BaCd2La4O10Sr (I422), on the lattice of BaSrLa4Zn2O10 by r²SCAN → computed smallest direct gap 3.304 eV
Al2SnSe (I-42d) by vdW-DF2 → computed smallest direct gap 0.305 eV
Ag2Ga2GeO6 (C2/m), at 12 GPa by OFR2 → computed smallest direct gap 1.232 eV
NOTa (C2/m) by HSE → computed smallest direct gap 3.660 eV [experimental value: smallest direct gap = 2.59 eV (powder, optical)]
Ba2O5RbTa (Immm), -0.8% biaxial strain in the (010) plane by r²SCAN → computed smallest direct gap 3.884 eV
anti-La2O3-type Mg3N2 by DSH → computed smallest direct gap 3.244 eV [experimental value: Mg3N2 (anti-bixbyite, Ia-3): band gap = 2.8 eV]
Be5Se2Te3 (I-4m2), at 3 GPa by HSE → computed smallest direct gap 2.573 eV
Al3As4Ga2P (Imm2) by TPSS → computed smallest direct gap 1.502 eV
zinc-blende InP (F-43m), +2% biaxial strain in the (110) plane by HSE → computed smallest direct gap 1.051 eV, energy relative to the unstrained cell 8.691 meV/atom, mean in-plane stress, positive in tension 2.663 GPa [experimental value: unstrained InP (cubic (-43m), F-43m): band gap = 1.35 eV]
AlAsB5Sb5 (Pm) by HSE → computed smallest direct gap 1.183 eV, hole mass (harmonic mean over directions) 0.223 m_e
Cd2HgMg2Te5 (R3m), -1.2% biaxial strain in the (0001) plane by r²SCAN → computed smallest direct gap 0.952 eV
KTaAs2 (I-42d), +1.6% biaxial strain in the (001) plane by HSE → computed smallest direct gap 1.117 eV, energy relative to the unstrained cell 1.732 meV/atom, mean in-plane stress, positive in tension 0.511 GPa
RbLaPbF6 (P3) by r2SCAN+rVV10 → computed smallest direct gap 5.693 eV
HfSnPtSe6 (R3), at 4.5 GPa by HSE12s → computed smallest direct gap 1.531 eV
CsNaSe (P4_2/mmc) by revM11 → computed smallest direct gap 5.913 eV
Mg2PbSiSb4 (I-4), +1.6% biaxial strain in the (001) plane, other dimensions held by HSE12 → computed smallest direct gap 0.930 eV, energy relative to the unstrained cell 4.845 meV/atom, mean in-plane stress, positive in tension 1.434 GPa
RbSbTe2 (R-3m) by HSE → computed smallest direct gap 1.628 eV
Ag2InBS4 (I-4), +2% biaxial strain in the (001) plane by QSGW → computed smallest direct gap 2.861 eV
Hf2ZrSSe5 (Cm) by DD-r2SCANH → computed smallest direct gap 2.129 eV
F6GeLi2 (P-31m) by HSE → computed smallest direct gap 8.947 eV
Sc3In2Al2N7 (R-3m) by HSE → computed smallest direct gap 2.304 eV
AgAlSe2 (P4_2/m) by HSE → computed smallest direct gap 3.719 eV [experimental value: AgAlSe2 (chalcopyrite, I-42d): band gap = 2.55 eV]
o-HfO2 (Pca2_1), -4.5% uniaxial strain along [001] by r2SCAN0 → computed smallest direct gap 7.223 eV [experimental value: unstrained HfO2 (monoclinic, P21/c): smallest direct gap = 5.61 eV (powder, 300 K, diffuse reflectance)]
Cd3MgS2Se2 (R3m) by SG4 → computed smallest direct gap 0.871 eV
GeSe (R-3m) by HSE → computed smallest direct gap 0.405 eV [experimental value: GeSe (Pnma): smallest direct gap = 1.15 eV (single crystal, room-temperature absorption)]
BrF2K (R-3m) by DD-RSH-CAM → computed smallest direct gap 7.693 eV
AgIn2PS2 (I-4m2), on the lattice of AgIn2AsS2 by r²SCAN → computed smallest direct gap 0.498 eV
H6KRhSr (F-43m), +2% biaxial strain in the (110) plane by RS-DDH → computed smallest direct gap 5.564 eV
CaCs2S2 (Ibam), on the lattice of Cs2CaSe2 by GGA-PBEsol → computed smallest direct gap 2.582 eV
chalcopyrite GeP2Zn by PBE0 → computed smallest direct gap 2.706 eV [experimental value: smallest direct gap = 2.37 eV (chalcopyrite, 298 K)]
HfMgO6Y2 (R-3) by HISS → computed smallest direct gap 6.941 eV
InBN2 (I-42d) by GW (G0W0 from r2SCAN) → computed smallest direct gap 3.000 eV